{"compound": "orthorhombic Bi₃InSe₆", "space_group": "Cmc2₁, #36", "system": "Sn_In defect, 1 of 4 replaced", "method": "DFT (PBEsol)", "energy of substitution [eV]": 0.74}
{"compound": "tetragonal SnSiO₄", "space_group": "I4₁md, #109", "method": "rigid-ion Morse (force field)", "remark": "doubtful: the cell and its end members may not have kept one structure", "mixing enthalpy with respect to P42/mnm SiO₂ and P42/mnm SnO₂ [meV atom⁻¹]": 109.0}
{"compound": "NaCl-type ScAs(001)", "system": "16.2-Å-thick slab", "method": "HSE06 hybrid DFT", "remark": "doubtful: it includes the strain energy of another functional's geometry", "surface energy γ [J m⁻²]": 0.71}
{"compound": "trigonal SiGe", "space_group": "P3m1, #156", "system": "As_Ge defect (site 1 of 3), 1 of 12 replaced", "method": "DFT (PBEsol)", "energy of substitution [eV]": 0.44}
{"compound": "Pt2Al3", "space_group": "P-3m1", "method": "r2SCAN meta-GGA", "lattice constant a [Å]": 4.213, "c [Å]": 5.186, "experimental value": "a = 4.207, c = 5.173 Å (Ni2Al3 type, powder XRD with LaB6 standard)"}
{"compound": "tetragonal Fe₃RhCo₂", "space_group": "P4/mmm, #123", "method": "PBEsol+SOC", "density of states N(E) averaged over approximately E_F ± 0.2 eV [states/eV per atom]": 0.892, "maximum atom-resolved spin moment [Bohr magnetons]": 2.868, "maximum absolute local orbital moment [Bohr magnetons]": 0.066}
{"compound": "rhombohedral MoPd₄(101̄1)", "space_group": "R3̄m, #166", "system": "9.5-Å-thick slab", "method": "HSE06 hybrid DFT", "remark": "doubtful: it includes the strain energy of another functional's geometry", "surface energy γ [J m⁻²]": 1.75}
{"compound": "RbYbO2", "space_group": "R-3m", "system": "S substituting for O, 1 in 14", "method": "r2SCAN meta-GGA", "density of states N(E) averaged over approximately E_F ± 0.4 eV [states/eV per atom]": 2.208}
{"compound": "orthorhombic Cs₄Cu₂SbBi", "space_group": "Amm2, #38", "system": "Vac_Cs× defect (16-fold site), 32-atom supercell, referenced to the pure elements", "method": "SevenNet-0 (machine-learned potential)", "E_f [eV]": 0.62}
{"compound": "ScRhPt2", "space_group": "P4/mmm", "system": "W substituting for Sc, 1 in 8", "method": "r²SCAN+SOC", "density of states N(E) averaged over approximately E_F ± 0.4 eV [states/eV per atom]": 0.675}
{"compound": "trigonal NaFeO₆I(112̄0)", "space_group": "P312, #149", "system": "5.0-Å-thick slab", "method": "r2SCAN meta-GGA", "total magnetic moment per atom [μB per atom]": 0.44}
{"compound": "monoclinic LuBiO₄(010)", "space_group": "C2/c, #15", "system": "5.5-Å-thick slab", "method": "SevenNet-l3i5 (machine-learned potential)", "surface energy γ [J m⁻²]": 1.18}
{"compound": "rhombohedral Ti₃TaC₂N₂", "space_group": "R3̄m, #166", "system": "Vac_Ta× defect, 32-atom supercell, referenced to the pure elements", "method": "PET-OMAD-S (machine-learned potential)", "E_f [eV]": 5.89}
{"compound": "tetragonal ZnMnAsO", "space_group": "P4mm, #99", "system": "Vac_O× defect, cell size N_atoms = 32", "method": "r2SCAN meta-GGA", "total spin moment m_s of the cell [Bohr magnetons]": 0.001, "maximum atom-resolved spin moment [Bohr magnetons]": 3.897}
{"compound": "orthorhombic Zn₃CdSe₄", "space_group": "Amm2, #38", "method": "r2SCAN meta-GGA", "remark": "doubtful: the k-mesh, or the interpolation on it, may be too coarse", "R(589 nm) [%]": 21.52, "refractive index at a wavelength of 589 nm": 2.708, "k (589 nm)": 0.231}
{"compound": "Sc2SiSe", "space_group": "R-3m", "system": "(10-10) surface, 10.9 Å film", "method": "HSE12s", "computed band gap [eV]": 0.00}
{"compound": "tetragonal LaIrPtSi₂(100)", "space_group": "P4/nmm, #129", "system": "6.3-Å-thick slab", "method": "HSE06 hybrid DFT", "work function φ [eV]": 3.99}
{"compound": "YNi₂Ge", "system": "(101̄0) slab, slab thickness of about 10 Å, surface indexed in the ordered cell", "method": "DFT (PBEsol)", "density of states N(E) averaged over approximately E_F ± 0.2 eV [states/eV per atom]": 0.671}
{"compound": "hcp Ni", "space_group": "P6₃/mmc, #194", "system": "Ir_Ni defect, 4.17% Ir substitution", "method": "PBEsol+DMFT", "largest screened d-shell local moment in the paramagnetic phase [Bohr magnetons]": 0.367, "max. instantaneous d moment [Bohr magnetons]": 1.046}
{"compound": "trigonal Al₂BP₂As(112̄0)", "space_group": "P3m1, #156", "system": "9.2-Å-thick slab", "method": "PBEsol+D3(BJ)", "E_vac − E_VBM [eV]": 5.04}
{"compound": "hexagonal La₂Rh₃Ge(101̄0)", "space_group": "P6₃/mmc, #194", "system": "4.9-Å-thick slab", "method": "rev-vdW-DF2", "density of states N(E) averaged over approximately E_F ± 0.2 eV [states/eV per atom]": 1.038}
{"compound": "orthorhombic ZrPt₇Ge₂", "space_group": "Fmmm, #69", "system": "Fe_Pt defect (10-fold site), 1 of 21 replaced", "method": "vdW-DF2", "density of states N(E) averaged over approximately E_F ± 0.4 eV [states/eV per atom]": 0.355, "spin polarisation of the electronic states near the Fermi level [%]": -14.47, "total spin moment m_s of the cell [Bohr magnetons]": 1.557, "maximum atom-resolved spin moment [Bohr magnetons]": 1.827}
{"compound": "tetragonal Ca₈SnPbO₁₀", "space_group": "P4, #75", "method": "DFT (PBEsol)", "remark": "doubtful", "directionally averaged hole effective mass (harmonic mean) [m₀]": 0.783}
{"compound": "tetragonal Ba₂Mg₄InGa₃", "space_group": "P4̄m2, #115", "method": "HISS", "density of states N(E) averaged over approximately E_F ± 0.4 eV [states/eV per atom]": 0.512}